DFT results

SnGe₂SiO₈ in #35, (001) plane strained biaxially by +2% by MACE-MPA-0+D3(BJ) (machine-learned potential) -> cell volume per atom 10.1 Å^3/atom
MgHgZnTe₃ in #44 by PET-OMAD-S (machine-learned potential) -> cell volume per atom 31.9 Å^3/atom
Ca3Cu2O4Cl2 in I4/mmm, +1.2% uniaxial strain along [001] by r²SCAN -> cell volume per atom 14.5 Å^3/atom
Mg2ZnO3 in P3m1, -1.6% biaxial strain in the (0001) plane by PBEsol -> cell volume per atom 11.7 Å^3/atom
MgCu2ZnO4 in Pmmm by PBE -> cell volume per atom 9.7 Å^3/atom
HfNi5 in F-43m, -1.5% uniaxial strain along [110] by PBE -> cell volume per atom 12.3 Å^3/atom
LuAgH2F2 in R3m by PBE+D3(BJ) -> cell volume per atom 14.1 Å^3/atom
KRuO4 in I41/a by AM05 -> cell volume per atom 17.6 Å^3/atom; vs observed: volume = 17.03 Å³/atom (diffraction)
Ge₂NPO in #9, (001) plane strained biaxially by +3.6% by PBEsol -> cell volume per atom 17.5 Å^3/atom
MgHf₂Ti in #25 by SevenNet-0 (machine-learned potential) -> cell volume per atom 21.0 Å^3/atom
rubidium tin tribromide in #221 by PBEsol -> cell volume per atom 38.3 Å^3/atom
InGa₃O₆ in #8 by PBEsol -> cell volume per atom 11.5 Å^3/atom
WMo₃S₈ in #25, (010) plane strained biaxially by +1.2% by GFN1-xTB (tight binding) (remark: doubtful: it relaxed to a cell whose proportions differ from the given one's by over 8%) -> cell volume per atom 17.9 Å^3/atom
TiPtS₄ in #10, pressure: 1.5 GPa by PBE+rVV10L -> cell volume per atom 18.5 Å^3/atom
cupric sulfate in #82 by PBE -> cell volume per atom 13.9 Å^3/atom; vs observed: CuSO4 (Pnma): volume = 11.30 Å³/atom (diffraction)
LaY₂ScO₆ in #146, uniaxial [11-20] strain of +2% by MACE-MPA-0 (machine-learned potential) -> cell volume per atom 14.7 Å^3/atom